Simulation summary

| formula | symmetry | system | theory | result | expt. |
|---|---|---|---|---|---|
| La3Ta2N6 | I4/mmm | (101) surface | r2SCAN | surface energy 1.3 J m-2 | - |
| Co₃Al | Fm-3m | - | the RPA on the volume (on r2SCAN's orbitals) | volume in the random-phase approximation 11.55 Å³ per atom | - |
| K₂NaAlO₃ | C2/m | - | HSE06 | calculated band-gap energy 4.5 eV | - |
| CaNiBN | P4/nmm | - | r2SCAN | formation energy per atom -1.0 eV/atom | - |
| ZrPtPb | F-43m | - | r2SCAN | max. thickness-shear k² 0.3 %; maximum effective transverse piezoelectric coefficient e31,f 0.20 C m⁻²; maximum piezoelectric energy-harvesting FOM (e31,f)²/(ε_0ε_r) 0.2 GPa | - |
| MgZn3V4O14 | P1 | no spin | r2SCAN+U+rVV10 | cell volume per atom 13 Å³ per atom | - |
| cubic perovskite RbUO₃ | - | - | r2SCAN | cell volume per atom 16 Å³ per atom | volume = 16.15 Å³/atom (diffraction) |
| CuInTeS | I2₁2₁2₁ | - | HSE06 | calculated lowest direct bandgap 0.92 eV; theoretical density 5.44 g/cm³; energy above the lowest-energy combination of other phases 48 meV per atom | - |
| Hf2NiP | P21/m | - | r2SCAN | theoretical density 11.53 g/cm³; energy above the lowest-energy combination of other phases -54 meV per atom; E_coh per atom 6.23 eV/atom; Fermi-level density of states 0.51 per eV per atom | - |
| Ca2CoTeO6 | P21/c | transition: Néel | HSE06 fit to orders, Monte Carlo | T_N (HSE06, fit to magnetic configurations) 9 K | Néel temperature = 10 K (on a powder) |
| α-ZnCl₂ | - | (110) surface | r2SCAN | surface energy 0.3 J m-2 | - |
| CuPt-ordered GaAs₀.₅P₀.₅ | - | - | r2SCAN | compression modulus 80 GPa | - |
| Fe₈Al₃ | R-3m | - | r2SCAN with spin-orbit coupling, self-consistent | MCA constant K from self-consistent r2SCAN calculations 0.65 MJ/m³; magnetocrystalline anisotropy energy per magnetic site in r2SCAN with self-consistent spin-orbit coupling 0.068 meV | - |
| ZnBeSn₂N₄ | I-4 | - | r2SCAN | theoretical density 6.27 g/cm³; energy above the lowest-energy combination of other phases 60 meV per atom; E_coh per atom 4.11 eV/atom | - |
| Mn₆Fe₇ | C2/m | - | r2SCAN | formation energy per atom 0.1 eV/atom | - |
| Ba(C6H4O2N)(NO3) | P-1 | - | r2SCAN+rVV10 | theoretical density 2.62 g/cm³; energy above the lowest-energy combination of other phases 395 meV per atom; E_coh per atom 5.22 eV/atom | - |